Formula	Space group	System	Functional	Remark	Calculated band gap Eg [eV]	expt.
LaSc	Pmma	-	DFT (r2SCAN)	-	0.00	-
lautite (CuAsS)	-	(100) face, 11.3 Å thick film	DFT-PBEsol	doubtful: the gap is so narrow that the bands may be crossed or inverted	0.13	-
In2Bi(11-20) slab	P63/mmc	10.8 Å thick film	PW91	-	0.00	-
Ti2PtPdSi2(100) slab	Pmn21	3.8 Å thick film	DFT-PBEsol	doubtful: the gap is so narrow that the bands may be crossed or inverted	0.04	-
2H-SiGe(11-20) slab	-	H-passivated thin film, t = 9.9 Å	PBE0@PBE	-	2.59	Si0.5Ge0.5 (alloy, amorphous): optical gap 1.45 eV (film, hydrogenated a-Si,Ge:H, about 50 at.% Ge, glow discharge, Tauc plot)
Ag (silver)	Fm-3m	(001) face, 4.0 Å thick film	DFT-PBEsol	-	0.00	bulk Ag (Fm-3m): band gap 0 eV (a metal, no gap)
MgSi(010) slab	P-1	5.8 Å thick film	DFT (r2SCAN)	-	0.00	-
Sn2BiSb3Te8	Pm	-	SCAN	-	0.00	-
YRh2Si2(100) slab	I4/mmm	8.0 Å thick film	DFT (r2SCAN)	-	0.00	-
Zn2BiSbN4	I-4m2	-	DFT (r2SCAN)	-	0.00	-
zinc-blende GaSb	F-43m	(110) surface, 17.3 Å film	DFT (LDA)	-	0.43	bulk GaSb (sphalerite, F-43m): band gap 0.7 eV
Ga2BSbAs2(11-20) slab	P3m1	3.9 Å thick film	HSEsol	-	1.95	-
Mg2SSe(11-20) slab	R-3m	9.4 Å thick film	DFT-PBEsol	-	1.05	-
1T-SnSe2	P-3m1	sheet, 3 layers	HSEsol	-	1.24	bulk SnSe2 (P-3m1): band gap 1.0 eV
LiFe2ZnAs2(110) slab	Pmma	3.8 Å thick film	DFT-PBEsol	doubtful	0.00	-
ferroelectric lithium tantalate	R3c	-	DFT (LDA)	-	3.59	band gap 4.53 eV (powder, diffuse reflectance)
CaHfO2F2(11-20) slab	R3m	7.4 Å thick film	HSE06@PBE	-	5.77	-
B3C6PN2	P1	-	WC	-	1.66	-
Th2Cu	I4/mcm	-	DFT-PBEsol	-	0.00	band gap 0 eV (a metal, no gap)
Mo2S3Se	C2/m	-	HSE06@PBE	-	1.17	Mo2S3Se (alloy, P63/mmc): optical gap 1.79 eV (1 layer, photoluminescence)
MgCdSSe(11-20) slab	P3m1	8.3 Å thick film	HSE06@PBE	-	3.22	-
BiNbTe4	Pmn21	-	DFT-PBE	-	0.00	-
zinc-blende gallium nitride(110) slab	F-43m	6.4 Å thick film	DFT-PBE	-	1.69	bulk GaN (zincblende, F-43m): band gap 3.3 eV (0 K, direct)
Ca2TiSnO6	P4/mmm	-	DFT-PBEsol	-	2.89	-
FePt	-	(110) film, about 8 Å thick, with Co for the outermost Fe	DFT-PBEsol	-	0.00	-
InGa2AlAs2N2	Cm	-	DFT (LDA)	-	0.00	-
BaMoS3	P63/mmc	-	DFT-PBEsol	-	0.00	-
AlBAs2	R3m	-	HSE06@PBE	-	1.19	-
Mg3ZnGe2Si2N8	P1	-	HSE06@PBE	-	4.60	-
GeSc2S4	I-4m2	-	PW91	doubtful: the gap is so narrow that the bands may be crossed or inverted	0.13	-
GaS (gallium(II) sulfide)	P-6m2	2D sheet, number of layers: 4	r²SCAN+D3(BJ)	-	2.13	GaS (hexagonal layered, P63/mmc): optical gap 3.02 eV (few layers, film, 2 layers, UV-visible absorption spectroscopy)
Ge3Si(10-10) slab	P63mc	H-passivated thin film, t = 10.4 Å	HSE06@PBE	-	1.40	-